Calculated properties

crystal	symmetry	case	functional	remark	result	experimental value
Na₃AgI₄	P4̄3m	-	r²SCAN	-	hole mass (harmonic mean over directions) 1.355 m_e	-
SnSi₄C₅	P3m1	point defect Bi(Sn), 1 in 4	PBE+D3(BJ)	doubtful: the moment doesn't fit the electron count, so bands are partly filled on this k-mesh	net spin moment of the cell 0.891 μB; largest spin moment on one atom 0.154 μB	-
Zn₃SSeTe	P3m1	-	GGA-PBE	-	lattice constant a 4.097 Å; lattice constant c 10.04 Å; density 4.947 g/cm³; mean distance to the nearest neighbour 2.456 Å; shortest distance between two atoms 2.346 Å	-
Ru₃Sb (111) surface	Pm3̄m	9.0 Å film	GGA-PBE	-	density of states within about 0.2 eV of the Fermi level 1.617 states/eV per atom	-
HfZrO₄ (HZO)	Pmmn	(100)-oriented surface, 3.5 Å film	GGA-PBE	-	ionization energy 6.12 eV	-
BiNbTe4	Pmn21	-	LDA	-	volume 30.2 Å³/atom	-
Co2FeSi	Fm-3m	(110) surface, 5.9 Å film	r²SCAN	doubtful: it includes the strain energy of another functional's geometry	surface energy 2.35 J/m2	-
Na₃BP₂	P2₁/c	-	GGA-PBE	-	lattice constant a 6.968 Å; lattice constant b 9.365 Å; lattice constant c 9.183 Å; β of the conventional cell 111.0 °	a = 6.995, b = 9.279, c = 9.159 Å (X-ray diffraction, on the paper's own axes)